First-principles data

Formula; Symmetry; Functional; Remark; Calculated energy band gap [eV]; measured
Cs2CdSnO4; I-4; HSE06; -; 3.38; -
BiSbTe2; P3m1; rev-vdW-DF2; -; 0.00; -
Nd3TlC; Pm-3m; HSE06; 4f levels left out; 0.00; -
Hf2ZrCo9; R-3m; r²SCAN; -; 0.00; -
LaWO4Cl; Pnma; r²SCAN; -; 3.85; -
Ni6GaAs; Fm-3m; r²SCAN; -; 0.00; -
Zr4SiC3; Cmcm; r²SCAN; -; 0.00; -
Ca3MnO4; R-3m; r²SCAN; -; 2.64; -
ordered GaSe0.75S0.25; P21/m; HSE06; -; 2.01; -
Y2AgS; Cmcm; r²SCAN; -; 0.00; -
Ba4Mn3O10; Cmce; r2SCAN+U; -; 2.45; -
AgTaS2; P63/mmc; HSE06; -; 0.00; -
KMgBO3; P213; r2SCANh; -; 6.02; -
Cd3SeS2; Imm2; DD-r2SCANH with spin-orbit coupling; -; 2.20; -
bismuth arsenide; R3m; r2SCAN+rVV10; -; 0.00; -
PbCu2O2; C2/c; r2SCAN+U; -; 1.25; band gap = 1.7 eV (powder, optical measurement)